{"formula": "In2NAs", "sg": "P-4m2", "case": "neutral arsenic vacancy, 32-atom host supercell", "xc": "GGA-PBEsol", "mean outward shift of the defect site's first shell of neighbours [Å]": -0.313, "largest shift of a host atom [Å]": 0.492}
{"formula": "ordered In0.5Al0.5Sb", "sg": "P3m1", "case": "(11-20) facet, d_slab = 8.9 Å", "xc": "GGA-PBEsol", "electron affinity [eV]": 3.94}
{"formula": "Bi4Sb2Te9", "sg": "Cm", "xc": "PET-MAD-S 1.6+D3(BJ) (machine-learned potential)", "lowest optical phonon at the zone centre (negative if imaginary) [cm⁻¹]": 34.44}
{"formula": "Al4AsP3O16", "sg": "I-4", "xc": "MACE-MPA-0+D3(BJ) (machine-learned potential)", "elastic constant C44 [GPa]": 16.46, "highest zone-centre vibration of the computed cell [cm⁻¹]": 1150, "energy of mixing from AlAsO4 and AlPO4 in the I-4 structure [meV/atom]": 0.662, "Poisson's ratio (Hill average)": 0.109, "longitudinal speed of sound in a polycrystal [km/s]": 4.439, "transverse speed of sound in a polycrystal [km/s]": 2.941}
{"formula": "TiCu", "case": "(11-20) film, about 8 Å thick, with Nb for the outermost Ti", "xc": "GGA-PBEsol", "density of states within about 0.2 eV of the Fermi level [states/eV per atom]": 1.074}
{"formula": "ordered Sn0.25Si0.25Ge0.5", "sg": "P3m1", "case": "arsenic-for-germanium substitution (next to 4 Si), 1 out of 16", "xc": "DFT-LDA", "remark": "doubtful: the moment doesn't fit the electron count, so bands are partly filled on this k-mesh", "net spin moment of the cell [μB]": 0.646, "largest spin moment on one atom [μB]": 0.098}
{"formula": "ordered Si0.875Ge0.125", "sg": "P-43m", "xc": "AM05", "transverse speed of sound in a polycrystal [km/s]": 4.707, "elastic Debye temperature [K]": 567.6}
{"formula": "pyrite-type tin dioxide", "experiment": "SnO2 (P42/mnm): Debye temperature 555 K (single crystal, from elastic constants, from ultrasonic elastic constants); SnO2 (cassiterite, P42/mnm): transverse speed of sound 3.4 km/s; SnO2 (rutile, P42/mnm): longitudinal speed of sound 7.14 km/s (polycrystal)", "xc": "GGA-PBEsol", "longitudinal speed of sound in a polycrystal [km/s]": 6.866, "transverse speed of sound in a polycrystal [km/s]": 3.756, "elastic Debye temperature [K]": 557.8}
{"formula": "HfSnO4", "case": "thin (010)-oriented layer, t_film ≈ 7 Å, surface ∥ parent {100}_tet, Se replacing the outermost O", "xc": "optB88-vdW", "electron affinity [eV]": 5.51}
{"formula": "TaPbSe2", "sg": "P-6m2", "case": "(11-20) facet, d_slab = 10.2 Å", "xc": "DFT-LDA", "remark": "doubtful", "density of states within about 0.2 eV of the Fermi level [states/eV per atom]": 0.352}
{"formula": "Ta2VW3", "sg": "Cmmm", "case": "(0 1 0) facet, d_slab = 4.5 Å", "xc": "GGA-PBEsol", "mean distance to the nearest neighbour [Å]": 2.622, "distance between the film's outermost nuclei [Å]": 2.267, "shortest distance between two atoms [Å]": 2.513}
{"formula": "InAgTe2", "sg": "P-421m", "case": "(100) surface, 11.0 Å film", "xc": "GGA-PBE", "electron affinity [eV]": 4.66}
{"formula": "Mg3Zn3Se5O", "sg": "R3", "case": "neutral zinc vacancy (site 1 of 3), 24-atom host supercell", "xc": "GGA-PBEsol", "remark": "doubtful: the moment doesn't fit the electron count, so bands are partly filled on this k-mesh", "net spin moment of the cell [μB]": 1.486, "largest spin moment on one atom [μB]": 0.277}
{"formula": "vanadium aluminum carbide MAX phase", "case": "neutral vanadium vacancy, 32-atom host supercell", "xc": "vdW-DF-cx", "density of states within about 0.4 eV of the Fermi level [states/eV per atom]": 0.550}
{"formula": "Ti3CN2", "sg": "P-3m1", "case": "(10-10) facet, d_slab = 10.5 Å", "xc": "r²SCAN", "work function [eV]": 3.93}
{"formula": "Pt2ZnCoO4", "sg": "P2/m", "case": "nitrogen-for-oxygen substitution (next to 1 Co, 1 Pt and 2 Zn), 1 out of 16", "xc": "GGA-PBEsol", "lattice constant a [Å]": 5.034, "lattice constant b [Å]": 2.821, "lattice constant c [Å]": 6.235, "mean distance from the doped site to its 4 nearest neighbours [Å]": 1.930, "change in volume per atom [%]": 0.010}
{"formula": "In3P2As", "sg": "Imm2", "case": "(100) surface, 8.4 Å film", "xc": "CHGNet 0.3.0 (machine-learned potential)", "surface energy [J/m²]": 0.17}
{"formula": "ordered Ge0.5Si0.5O2", "sg": "Pc", "case": "(0 1 0) facet, d_slab = 21.2 Å", "xc": "GGA-PBEsol", "electron affinity [eV]": 5.06}
{"formula": "CuBrI", "sg": "P-4m2", "case": "tellurium-for-bromine substitution, 1 out of 8", "xc": "PBE+D3(BJ)", "substitution energy [eV]": 1.08}
{"formula": "ordered Ga0.8Al0.2As", "sg": "R3m", "case": "tin-for-gallium substitution (site 4 of 4), 1 out of 16", "xc": "PET-OMat-S (machine-learned potential)", "substitution energy [eV]": 0.86}
{"formula": "BaPbTiSnO6", "sg": "F-43m", "xc": "GGA-PBE", "density [g/cm³]": 7.467, "mean distance to the nearest neighbour [Å]": 2.176, "lattice constant a [Å]": 8.143, "mean distance from Ba to its 12 nearest neighbours [Å]": 2.880, "mean distance from Pb to its 12 nearest neighbours [Å]": 2.880}
{"formula": "WNbO4", "sg": "P-6m2", "case": "neutral native niobium interstitial, 24-atom host supercell", "xc": "r2SCAN+rVV10", "density of states within about 0.4 eV of the Fermi level [states/eV per atom]": 0.219}
{"formula": "ZrGeO4", "sg": "C2/m", "case": "(100) surface, 11.2 Å film", "xc": "HSE06@PBE", "theoretical smallest direct gap [eV]": 5.505}
{"formula": "MoSSe", "case": "chlorine-for-selenium substitution in a sheet, 14.3% Cl doping", "xc": "GGA-PBE", "net spin moment of the cell [μB]": 1, "largest spin moment on one atom [μB]": 0.200}
{"formula": "RuAg2", "sg": "Fm-3m", "case": "(1 1 1) facet, d_slab = 3.6 Å", "xc": "DFT-LDA", "net moment [μB per atom]": 0.64}
{"formula": "Al6As4BiSb", "sg": "C222", "xc": "GGA-PBEsol", "hole mass (harmonic mean over directions) [m_e]": 0.172, "shear modulus (Hill average) [GPa]": 33.57, "Young's modulus (Hill average) [GPa]": 85.45, "highest zone-centre vibration of the computed cell [cm⁻¹]": 361.8, "energy of mixing from Al3As2Bi and Al3As2Sb in the I-4m2 structure [meV/atom]": 0.596}
{"formula": "HfCoB", "sg": "P-62m", "xc": "GGA-PBEsol", "density [g/cm³]": 12.00, "mean distance to the nearest neighbour [Å]": 2.304, "lattice constant a [Å]": 6.010, "lattice constant c [Å]": 3.295, "mean distance from Co to its 12 nearest neighbours [Å]": 2.513}
{"formula": "HfWO4", "sg": "P4/mmm", "case": "(1 0 1) facet, d_slab = 11.5 Å", "xc": "DFT-LDA", "remark": "doubtful: it includes the strain energy of another functional's geometry", "surface energy [J/m²]": 1.32}
{"formula": "NbSi4C5", "sg": "Cm", "case": "N substituting for C (next to 4 Si), 1 in 25", "xc": "GFN1-xTB (tight binding)", "density of states within about 0.4 eV of the Fermi level [states/eV per atom]": 0.374}
{"formula": "rocksalt yttrium arsenide", "sg": "Fm-3m", "case": "(0 0 1) facet, d_slab = 17.5 Å", "xc": "GGA-PBE", "mean distance to the nearest neighbour [Å]": 2.880, "distance between the film's outermost nuclei [Å]": 14.70, "shortest distance between two atoms [Å]": 2.817}
{"formula": "rocksalt scandium bismuthide", "sg": "Fm-3m", "case": "(0 0 1) facet, d_slab = 5.9 Å", "xc": "MS2", "remark": "doubtful", "work function [eV]": 4.14}
{"formula": "Na3AgIn2", "sg": "Fd-3m", "case": "lead-for-indium substitution, 1 out of 8", "xc": "GGA-PBEsol", "lattice constant a [Å]": 13.59, "mean distance from the doped site to its 12 nearest neighbours [Å]": 3.202, "change in volume per atom [%]": 1.303}